DFT results

formula & symmetry & case & theory & calculated electronic band gap [eV] & experiment \\
\hline
Bi2O2S & I4/mmm & - & PBE & 0.80 & - \\
D022 VAl3 & I4/mmm & (001) plane strained biaxially by +3.6% & r²SCAN+rVV10 & 0.00 & - \\
LiBaLuTeO6 & F-43m & on the lattice of LiBaPrTeO6 & r²SCAN & 3.65 & - \\
PdCu3As2 & P-4m2 & - & RPBE & 0.00 & - \\
ZrGeO4 & Cmmm & - & GW (G₀W₀@PBE) & 2.80 & - \\
YScInN3 & Imm2 & - & PBEsol0 & 2.90 & - \\
AlB5N6 & P3m1 & - & LDA & 3.17 & - \\
Ti2N2O & Cmc21 & (010) plane strained biaxially by +1.5% & PBE & 2.13 & - \\
In2GaAlN4 & Cm & - & PBE & 0.64 & - \\
cubic TlI & - & - & HSE06@PBE & 2.13 & TlI (Cmcm): band gap 2.87 eV (single crystal, 2 K, polarised reflectance) \\
Ti7C3N4 & I4mm & pressure: 1.5 GPa & PBEsol & 0.00 & - \\
AlGaSb2 & P3m1 & - & HSE06@PBE & 0.84 & - \\